First-principles data

Within r²SCAN, rhombohedral Ta₂Cr₃Ga (R3̄m, No. 166) is found to have a modulus of rigidity of 102 GPa, a Young's modulus of 266 GPa, a Poisson's ratio ν of 0.31, a D_calc of 11.7 g/cc, a bulk modulus (K) of 235 GPa and an AU of 0.34.
hexagonal Ti₆ZnSb₂ (P6̄2m, No. 189) was studied in r²SCAN, where its Ti 3d orbital occupancy per atom equals 3.0, its DOS-weighted average of E − EF over occupied Ti 3d states equals -1.25 eV, its Zn 3d orbital occupancy per atom equals 9.9, its DOS-weighted average of E − EF over occupied Zn 3d states equals -7.28 eV, its Sb 5s orbital occupancy per atom equals 1.5 and its DOS-weighted average of E − EF over occupied Sb 5s states equals -10.37 eV.
Within r²SCAN, monoclinic IrSnAs (P2₁/c, No. 14) is found to have a volume of 20.3 Å³ per atom.
orthorhombic Ti₃W₂O₁₂ (Pbcn, No. 60) was studied in r²SCAN, where its Vzz(W) equals 5.04 ×10²¹ V/m² and its ηQ(W) equals 0.34.
Within r²SCAN, Fe2Ni3 (C2/m) is found to have a hyperbolic bandwidth of 0.00 eV and an average interband dielectric loss factor ε″ over the 800–2500 nm band of 28.
Within r²SCAN, monoclinic Y₄Mg₃Ru₂ (P2/m, No. 10) is found to have a plasma frequency of 2.74 eV, a root-mean-square Fermi velocity of 3.31 ×10⁵ m/s, a ρ·λ of 23.3 ×10⁻¹⁶ Ω m², a ħω_p,min of 2.43 eV, a max. plasma freq. of 3.00 eV and a ρ0λ along the best axis of 20.5 ×10⁻¹⁶ Ω m².
Within r²SCAN, rhombohedral Nb₂InB (R3̄m, No. 166) is found to have a R at λ = 450 nm of 51 %, a R at λ = 550 nm of 50 %, a R at λ = 633 nm of 50 % and a R at λ = 650 nm of 50 %.
Within r²SCAN+U, trigonal PbFeNpO₆ (P3̄1c, No. 163) is found to have an E above hull of 95 meV atom⁻¹, a D_calc of 7.42 g/cc and a formation energy per atom including spin-orbit coupling of -2.122 eV per atom.
tetragonal Sc₂Ga₈Al (P4/mmm, No. 123) was studied in r²SCAN, where its g(EF) equals 0.29 per eV per atom.
Within r²SCAN, cubic TiMnFeGa (F4̄3m, No. 216) is found to have a Ga 4s orbital occupancy per atom of 1.2, a DOS-weighted average of E − EF over occupied Ga 4s states of -7.44 eV, a Ga 4p orbital occupancy per atom of 2.9 and a DOS-weighted average of E − EF over occupied Ga 4p states of -3.22 eV.
Within r²SCAN, orthorhombic TaIrB (Pmma, No. 51) is found to have an unscreened free-carrier plasma energy ħω_p of 3.13 eV, a minimum unscreened ħω_p over polarizations of 1.76 eV, a percentage of solar radiation absorbed by an opaque slab of 44 %, a visible light transmittance of a 10 nm film of 20 %, a hyperbolic bandwidth of 0.00 eV and an average interband dielectric loss factor ε″ over the 800–2500 nm band of 36.
Zn2As2O7 (C2/c) was studied in r²SCAN, where its C44 equals 51.3 GPa, its C55 equals 45.1 GPa, its C66 equals 29.6 GPa, its C15 equals 17.5 GPa, its C25 equals 13.1 GPa and its C35 equals 25.2 GPa.
AuCu3-type PuAl₃ was studied in r²SCAN, where its formation energy per atom equals -0.36 eV per atom. Experiment gives PuAl3 (9-layer polytype, R-3m) a formation enthalpy of -180.7 kJ/mol, or -0.4683 eV/atom (solution calorimetry).
Within r²SCAN+U, In3NpCl7 (Cm) is found to have a magnetic moment of 0.27 μB/atom.
Within r²SCAN, CaAlSi (I41md) is found to have a lightness in the CIE L*a*b* color space of 69, a colour parameter a* of 4, a CIELAB yellow-blue coordinate b* of -1 and a C*ab of 4.
Within r²SCAN, triclinic Ta₄Nb₅Pd₂ (P1̄, No. 2) is found to have a modulus of rigidity of 56.2 GPa, a Young's modulus of 153 GPa, a Poisson's ratio ν of 0.36, a D_calc of 12.2 g/cc, a bulk modulus (K) of 189 GPa and an AU of 0.06.
Within r²SCAN+U, Mn2Ti3W(PO4)6 (R3) is found to have an avg. Bader charge (Mn) of 1.63 e, an avg. Bader charge (Ti) of 2.38 e, an avg. Bader charge (W) of 2.20 e, an avg. Bader charge (P) of 3.90 e and an avg. Bader charge (O) of -1.50 e.
Within r²SCAN, Sc3AlO (P63/mmc) is found to have an ε″ (interband, 3 eV) of 11 and an ε″ (interband, 5 eV) of 6.5.
Ba3Bi2O (Pbam) was studied in r²SCAN+rVV10, where its Ba 5p orbital occupancy per atom equals 5.9, its centroid of the occupied Ba 5p PDOS (E_VBM = 0) equals -13.40 eV, its Bi 6s orbital occupancy per atom equals 1.8, its centroid of the occupied Bi 6s PDOS (E_VBM = 0) equals -10.20 eV, its Bi 6p orbital occupancy per atom equals 4.3 and its centroid of the occupied Bi 6p PDOS (E_VBM = 0) equals -1.60 eV.
Within r²SCAN, mu-Mo₆Co₇ is found to have a Mo 4d orbital occupancy per atom of 5.3, a DOS-weighted average of E − EF over occupied Mo 4d states of -2.66 eV, a Co 3d orbital occupancy per atom of 7.7 and a DOS-weighted average of E − EF over occupied Co 3d states of -2.80 eV.
orthorhombic Nb₁₂ZnAl₃ (Pmmm, No. 47) was studied in r²SCAN, where its ε″ (interband, 0.5 eV) equals 135, its ε″ (interband, 0.75 eV) equals 58, its ε″ (interband, 1 eV) equals 32, its ε″ (interband, 1.25 eV) equals 31, its ε″ (interband, 1.5 eV) equals 32 and its ε″ (interband, 2 eV) equals 27.
Within r²SCAN, MnPd6Bi (P4/mmm) is found to have a local magnetic moment on Mn of 4.24 μB.
Within r²SCAN, trigonal Ti₂Ru₃Ga (P3̄m1, No. 164) is found to have a σ_abs/V for a small spherical nanoparticle in water at λ = 400–700 nm of 6.4 μm²/μm³ and a σ_abs/V for a small spherical nanoparticle in water at λ = 700–1350 nm of 3.4 μm²/μm³.
monoclinic SrCa(O₂)₂ (C2, No. 5) was studied in r²SCAN, where its CBM effective mass equals 1.30 m₀.